Calculated properties

[an estimate of Ce³⁺'s light (PBEsol ΔSCF and a learned potential's force constants, scaled to measurement)] BaLi2Te2 in No. 164: estimated E_em (Ce³⁺, 5d→4f) = 2.97 eV
[an estimate of Ce³⁺'s light (PBEsol ΔSCF and a learned potential's force constants, scaled to measurement)] BaSi2O5 in No. 62: estimated E_em (Ce³⁺, 5d→4f) = 3.87 eV
[an estimate of Ce³⁺'s light (PBEsol ΔSCF and a learned potential's force constants, scaled to measurement)] LaCs3I6 in No. 84: estimated E_em (Ce³⁺, 5d→4f) = 3.21 eV
[an estimate of Ce³⁺'s light (PBEsol ΔSCF and a learned potential's force constants, scaled to measurement)] Al2Ca3O6 in No. 166: estimated E_em (Ce³⁺, 5d→4f) = 2.54 eV
[an estimate of Ce³⁺'s light (r²SCAN+U ΔSCF and a learned potential's force constants, scaled to measurement)] orthorhombic LuLaO3: estimated E_em (Ce³⁺, 5d→4f) = 3.53 eV
[an estimate of Ce³⁺'s light (r²SCAN+U ΔSCF and a learned potential's force constants, scaled to measurement)] MgCa3Te4 in No. 166: estimated E_em (Ce³⁺, 5d→4f) = 2.41 eV
[an estimate of Ce³⁺'s light (r²SCAN+U ΔSCF and a learned potential's force constants, scaled to measurement)] LuGdO3 in No. 62: estimated E_em (Ce³⁺, 5d→4f) = 3.29 eV
[an estimate of Ce³⁺'s light (r²SCAN+U ΔSCF and a learned potential's force constants, scaled to measurement)] tetragonal MoBaO4: estimated E_em (Ce³⁺, 5d→4f) = 3.18 eV
[an estimate of Ce³⁺'s light (PBEsol ΔSCF and a learned potential's force constants, scaled to measurement)] SrB2S4 in No. 148: estimated E_em (Ce³⁺, 5d→4f) = 2.75 eV
[an estimate of Ce³⁺'s light (r²SCAN+U ΔSCF and a learned potential's force constants, scaled to measurement)] Ba2PbB6O12 in R-3: estimated E_em (Ce³⁺, 5d→4f) = 3.55 eV
[an estimate of Ce³⁺'s light (PBEsol ΔSCF and a learned potential's force constants, scaled to measurement)] AlYO3 in No. 185: estimated E_em (Ce³⁺, 5d→4f) = 2.85 eV
[an estimate of Ce³⁺'s light (r²SCAN+U ΔSCF and a learned potential's force constants, scaled to measurement)] BaSn(PO4)2 in C2/m: estimated E_em (Ce³⁺, 5d→4f) = 4.06 eV